Computed values

RuNbO4 in #65; PBEsol; DOS near E_F (about ±0.2 eV) 0.691 states/eV per atom
InGa2AlS6 in #8; PBEsol; electron effective mass 0.16 m_0
IrRhCo2 in #8, uniaxial [010] strain of +1%; optB86b-vdW; net magnetic moment μ 0.57 Bohr magnetons per atom
dicalcium silicate in #14, uniaxial [100] strain of -1.5%; PBEsol; volume per atom 13.3 Å3/atom [experimental value: unstrained Ca2SiO4 (P21/c): volume = 12.36 Å³/atom (diffraction)]
W4SSe7 in P3m1, +2.4% biaxial strain in the (0001) plane; GFN1-xTB (tight binding); volume per atom 19.3 Å3/atom
Ag in R-3m; PET-OMAD-S (machine-learned potential); volume per atom 16.6 Å3/atom [experimental value: Ag (Fm-3m): volume = 17.05 Å³/atom (293 K, diffraction)]
WSi in P-6m2; LDA; calculated band gap 0.00 eV
WVC2 in #25, (100) biaxial strain, ε_∥ = -2.25%, ε_⊥ = 0; PBE; mean nearest-neighbour distance 2.125 Å; minimum first-shell distance around W 2.153 Å; maximum first-shell bond length around tungsten 2.158 Å
Ti2HfMoC4 in #12; r²SCAN; minimum first-shell distance around Hf 2.246 Å; maximum first-shell bond length around hafnium 2.247 Å
B19 MoIr in #51, uniaxial [010] strain of -1%; PBEsol; DOS near E_F (about ±0.2 eV) 0.676 states/eV per atom; average v_F 5.744 10⁵ m/s; E(ε) − E(0) 2.741 meV atom⁻¹; tension-positive uniaxial stress -6.255 GPa
wurtzite cadmium selenide, uniaxial [0001] strain of -3%; PBEsol (remark: without LO-TO splitting); ω_max(Γ) 192 1/cm
Er3PrFe14Si6 in #191; PBE; formation enthalpy -0.40 eV/atom